GdCo2Ge2 (I4/mmm): calculated and measured properties

Lattice constant a: lab: 3.99 Å (ThCr2Si2-type tetragonal, 300 K, powder x-ray diffraction); 3.996 Å (CeAl2Ga2 type) | calculated: DFT (PBEsol) 3.909 Å; DFT (PBE) 3.978 Å
Lattice constant c: lab: 10.096 Å (CeAl2Ga2 type) | calculated: DFT (PBEsol) 10.08 Å; DFT (PBE) 10.18 Å